We ran rVV10 on PtZrP2Br2 (Pm) and found that its ΔE_f is -0.63 eV/atom.

We ran DFT-PBE on B2 InPd and found that its density of electronic states g(E) within roughly 0.2 eV on either side of the Fermi level is 0.381 states/eV per atom, its average band velocity magnitude at E_F is 9.333 10⁵ m/s, its Voigt–Reuss–Hill shear modulus is 28.20 GPa, its polycrystalline Young's modulus (Hill) is 78.19 GPa, its stiffness matrix element C11 is 133.2 GPa and its stiffness matrix element C12 is 105.3 GPa.

When ordered Sc0.8In0.2N (Immm) (uniaxial [001] strain of +2.4%) is calculated with DFT (r2SCAN), the directional harmonic mean hole mass ⟨1/m_h*⟩⁻¹ is 0.466 m_0, the total energy per atom referenced to zero strain is 6.940 meV atom⁻¹ and the axial stress under uniaxial loading (tensile positive) is 8.040 GPa.

When cubic PbCsF3 is calculated with DFT (r2SCAN), the volume per atom is 22.6 A^3/atom. Measurements on it find a volume of 22.12 Å³/atom (diffraction).

When NiAs-type AlAs (P6_3/mmc) is calculated with PBE+D3(BJ), the density of electronic states g(E) within roughly 0.2 eV on either side of the Fermi level is 0.197 states/eV per atom and the average band velocity magnitude at E_F is 6.639 10⁵ m/s.

When HgTe (P3_221) (P = 0.5 GPa) is calculated with DFT (r2SCAN), the volume per atom is 31.8 A^3/atom. Experiment gives HgTe (F-43m) at ambient pressure a volume of 33.85 Å³/atom (diffraction).

We ran DFT-PBEsol on ZnB4Sn (Pmmm) and found that its longest Sn–X distance (X = first-shell neighbor) is 2.616 angstrom.

We ran DFT (LDA) on AlIn2As2Sb (Imm2) (uniaxial strain ∥ [001]: +2%, transverse dimensions constant) (remark: without LO-TO splitting) and found that its highest optical phonon frequency at Γ is 328 cm⁻¹.

When HgCaCl3 (R3c) is calculated with DFT (r2SCAN), the volume per atom is 28.6 A^3/atom.

We ran GW (G0W0@LDA) on Al2GaP3 (P3m1) ((11-20) biaxial strain, ε = -1.5%) and found that its calculated E_g is 2.08 eV.

We ran DFT (r2SCAN) on ZrN (P63/mmc) (+3% biaxial strain in the (0001) plane, other dimensions held) and found that its wavenumber of the lowest-lying optical phonon at the Brillouin zone centre (negative if imaginary) is 153.0 cm⁻¹.

We ran DFT-PBE on Sc2InN3 (Immm) (at 6 GPa) and found that its ε_s is 41.9.